Crystal; Symmetry; System; experiment; Functional; Remark; Cell volume per atom [A^3/atom]
Y3C2; R-3m; -; -; optB88-vdW; -; 21
Sn5S2SeTe2; C2/m; -; -; DFT (PBEsol); -; 27
Au2Cs4SbAs; Amm2; -; -; DFT (r2SCAN); -; 40
AgTlSe2; R-3m; -; AgTlSe2 (P-31m): volume 28.01 Å³/atom (diffraction); WC; -; 23
RuWTa2; Fm-3m; -; -; DFT-LDA; -; 16
SnZrO4; Cmmm; -; -; rigid-ion Morse (force field); -; 12
hexagonal diamond silicon; P6_3/mmc; -; Si (Fd-3m): volume 20.02 Å³/atom (300 K, diffraction); Tersoff (force field); -; 20
cubic niobium-tin; -; -2% [111] uniaxial strain; unstrained Nb3Sn (Pm-3n): volume 18.49 Å³/atom (diffraction); DFT (r2SCAN); -; 19
Y2SiS; C2/m; -; -; DFT (r2SCAN); -; 23
Rh2Sb; P6_3/mmc; -; Rh2Sb (Pnma): volume 15.89 Å³/atom (diffraction); DFT (r2SCAN); -; 18
Li2TlI3; P-4m2; -; -; DFT (PBEsol); -; 33
cubic potassium hexahydridosilicate; -; -; -; DFT (r2SCAN); -; 13
K2CdBr2Cl2; C2/m; -2.25% biaxial strain in the (001) plane; -; DFT-LDA; -; 27
RhLaSi; P4/nmm; -; -; BLYP; -; 23
beta-RuP4; P-1; -; volume 15.44 Å³/atom (diffraction); SevenNet-l3i5 (machine-learned potential); -; 16
Ni2Al; Cmc21; -; -; DFT-LDA; -; 11
AgLiSe; Cmme; -; -; rSCAN; -; 22
AlIn3P2As2; Cmm2; -; -; PET-OMAD-S (machine-learned potential); -; 25
RuPb2; I4/mcm; -; -; PET-MAD-S 1.6 (machine-learned potential); -; 22
Y2CN2O2; P-3m1; biaxial ε∥ = -1.5%, (0001) plane; -; DFT (r2SCAN); -; 14
GaAl2Pt9; P-3m1; -; -; mBEEF; -; 14
AuCu2; Immm; -; -; DFT (r2SCAN); -; 14
Rb2GeF4Br2; I4/mmm; biaxial ε∥ = +2.25%, (100) plane; -; PET-MAD-S 1.6+D3(BJ) (machine-learned potential); -; 25
PbSiO4; C222_1; -; -; DFT (r2SCAN); -; 15
CsCuSe; Cmcm; -2.4% uniaxial strain along [100]; -; MACE-MPA-0+D3(BJ) (machine-learned potential); -; 35
SrBaCsO6I; R3; -; -; DFT (PBEsol); doubtful; 18
RbCdYBr3Cl3; P1; -; -; DFT (r2SCAN); -; 35
NbTaTiC3; P-3m1; -; -; DFT (PBEsol); -; 11
Ti2SrN3; Immm; -; -; DFT (PBEsol); -; 12
SrOs2O6; P-31m; +1% biaxial strain in the (0001) plane; -; SevenNet-l3i5 (machine-learned potential); -; 15
Pb5SrTe6; C2/m; pressurized to 1.5 GPa; -; PET-OMat-S (machine-learned potential); -; 35
ordered Ba0.8Sr0.2Te; R-3m; +2.4% [0001] uniaxial strain; -; MS-PBEl; -; 44